{"compound": "TaPt2", "space_group": "#139", "method": "MS-PBEl", "atomic volume [A^3/atom]": 16, "lab value": "TaPt2 (Cmcm): volume = 15.90 Å³/atom (diffraction)"}
{"compound": "HfVGa", "space_group": "#129", "method": "PBEsol+DMFT", "largest long-lived d-shell local moment in the paramagnetic state [μB]": 0.351, "maximum equal-time d-shell moment [μB]": 1.922, "quasi-particle mass in units of the bare band mass": 1.246}
{"compound": "Mg2SnGeAs4", "space_group": "#82", "method": "SCAN+rVV10", "average electron effective mass [m₀]": 0.09}
{"compound": "SiGe3N4O2", "space_group": "#1", "method": "MS1", "theoretical band gap E_g [eV]": 3.8}
{"compound": "LuSc2InN4", "space_group": "#47", "method": "DFT (r2SCAN)", "E_f [eV/atom]": -1.6}
{"compound": "Mg3Se2Te", "space_group": "#44", "method": "DFT (PBEsol)", "K_0 [GPa]": 43}
{"compound": "Hf2SbS", "space_group": "R3m", "method": "DFT (PBEsol)", "atomic volume [A^3/atom]": 20}
{"compound": "HfTi3Ru2Pt2Sb4", "space_group": "#5", "method": "DFT (PBEsol)", "remark": "doubtful", "average electron effective mass [m₀]": 0.69}